KMo4Se2S6 (#2) | r2SCAN meta-GGA | enthalpy of formation -0.93 eV/atom
cubic Laves phase YRh2 | r2SCAN meta-GGA | enthalpy of formation -0.77 eV/atom [expt.: formation enthalpy -196 kJ/mol (by direct-synthesis calorimetry)]
NaNbN2 (#166) | HSE06 hybrid DFT | enthalpy of formation -0.84 eV/atom
SrNd2Os3Si9 (#8) | r2SCAN meta-GGA | enthalpy of formation -0.56 eV/atom